BaSrCaFeO5 (Imm2) by OFR2 (remark: doubtful: the k-mesh, or the interpolation on it, may be too coarse) => largest on-site spin moment 2.385 μB
As6 B2 Ga1 In3 (P3m1) by PET-OMat-S+D3(BJ) (machine-learned potential) => average volume per atom 22.3 Å³/atom
C1 Hf2 N2 Nb2 (Imm2) by MACE-MPA-0 (machine-learned potential) (remark: without LO-TO splitting) => highest-frequency Γ mode without LO–TO splitting 562 cm^-1
YGe₂ (yttrium germanide) (P2₁/m) by DFT-r2SCAN (remark: doubtful) => DOS within ~0.4 eV of EF 0.362 states/eV per atom
CdZnS₂ (cadmium zinc sulfide) (R3m), -1.6% strain applied along the [0001] axis by DFT-r2SCAN => average volume per atom 22.3 Å³/atom
LuNbSe₄ (lutetium niobium selenide) (C2/c) by DFT-PBEsol => bulk modulus K 70 GPa
MoFe3Si2 (P4/mmm), +1.6% uniaxial strain along [001] by DFT (LDA) => average volume per atom 10.8 Å³/atom
RbLiBr₂ (rubidium lithium bromide) (Immm), -0.75% strain applied along the [100] axis by DFT-HSE06 => calculated band gap 5.45 eV
GeHf2SiSb2 (P-4m2) by DFT-PBEsol => bulk modulus K 116 GPa
Ta2WMoP4 (Amm2) by PET-OMat-S (machine-learned potential) => average volume per atom 15.2 Å³/atom
Mg₂CdTe₃ (magnesium cadmium telluride) (Cmc2₁) by DFT-HSE06 => calculated minimum direct band gap 2.712 eV
SrAuZnGa₂ intermetallic (I-4m2) by DFT-r2SCAN => DOS within ~0.2 eV of EF 0.407 states/eV per atom, Drude plasma energy ħω_p averaged over directions 5.951 eV, bare in-plane plasma frequency ωp,ab 5.819 eV, c-axis Drude plasma frequency 6.207 eV, (ρλ)_avg over directions 12.15 10⁻¹⁶ Ω m², product of resistivity and electron mean free path in the ab plane 11.78 10⁻¹⁶ Ω m²
ZrAuGa (F-43m), +1.5% uniaxial strain along [001], other dimensions held by DFT-HSE06 => calculated minimum direct band gap 0.962 eV
AgIn2AlF6 (Fm-3m) by DFT-PBEsol => electron effective mass m* 0.51 m_e
Cl1 I1 Pb1 (P-1) by rVV10 (remark: doubtful: it relaxed to a cell whose proportions differ from the given one's by over 8%) => average volume per atom 35.9 Å³/atom
BaMgZn2Ga2 (P-3m1) by DFT-HSE06 (remark: without LO-TO splitting) => highest-frequency Γ mode without LO–TO splitting 202 cm^-1
half-Heusler HfNiPb by RPA@r²SCAN => E_form -0.36 eV per atom
As1 O6 Pb1 Pt1 (P312) by DFT-HSE06 => E_form -0.88 eV per atom
Li5 P1 Te1 (P4/mmm) by RPA@r²SCAN => E_form -0.89 eV per atom
SiO2 (P6322), +3.38% shear strain between [11-20] and [1-100] by DFT-r2SCAN (remark: without LO-TO splitting) => highest-frequency Γ mode without LO–TO splitting 1246 cm^-1; vs measured: unstrained SiO2 (rutile (stishovite), P42/mnm): highest zone-centre phonon 967 cm⁻¹ (Raman scattering)
zinc-blende magnesium selenide, (111)-plane biaxial strain: -1.2% by DFT-HSE06 => calculated band gap 3.64 eV; vs measured: unstrained MgSe (zincblende, F-43m): band gap 4.0 eV
Zn3TaVO8 (Cmc21) by LDA+U => calculated band gap 3.37 eV
K2GeMoN4 (I-4) by RPA@r²SCAN => E_form -0.31 eV per atom
CaIn₂PbBr₆ (calcium indium lead bromide) (R3), [0001] axis strained by +3%, remaining dimensions unchanged by DFT-PBEsol (remark: without LO-TO splitting) => highest-frequency Γ mode without LO–TO splitting 171 cm^-1
Sc₂SnSe₄ (scandium tin selenide) (Fd-3m) by DFT-PBEsol (remark: doubtful) => static dielectric constant κ 23.0
Mg₂ScZn intermetallic (P4mm) by DFT-r2SCAN => ρλ along the c-axis 13.10 10⁻¹⁶ Ω m²
MgHgZn₂Te₄ (magnesium mercury zinc telluride) (P-4m2) by AM05 (remark: doubtful: it includes the strain energy of another functional's geometry) => E_form -0.43 eV per atom
ZnSiN2 (R-3m), +1.5% uniaxial strain along [0001] by DFT-r2SCAN => unit-cell parameter a 2.815 angstrom, unit-cell edge length c 15.13 angstrom, density 5.825 g/cm^3, mean nearest-neighbor separation 1.991 angstrom, shortest Zn nearest-neighbour distance 2.217 angstrom, maximum distance from Zn to its first-shell neighbors 2.217 angstrom
CdN₆ (cadmium nitride) (C2), +1.2% strain applied along the [100] axis by DFT-r2SCAN => maximum distance from N to its first-shell neighbors 1.200 angstrom, average transverse strain -0.130 %
AlIn₃Te₄ (aluminum indium telluride) (Pm-3m) by DFT-HSE06 => DOS within ~0.4 eV of EF 0.394 states/eV per atom, highest Γ-point phonon frequency of the simulation cell 124.5 cm^-1, mixing enthalpy with respect to Fm-3m InTe and Fm-3m AlTe 31.18 meV/atom
La3 S2 Se1 (P-3m1), at the lattice parameters of Y₃SeS₂ by DFT-r2SCAN => ρλ along the c-axis 12.31 10⁻¹⁶ Ω m²
hafnium nitride (P6₃/mmc), at the lattice parameters of NbN by WC => DOS within ~0.2 eV of EF 0.307 states/eV per atom, avg. Fermi velocity vF 5.459 10⁵ m/s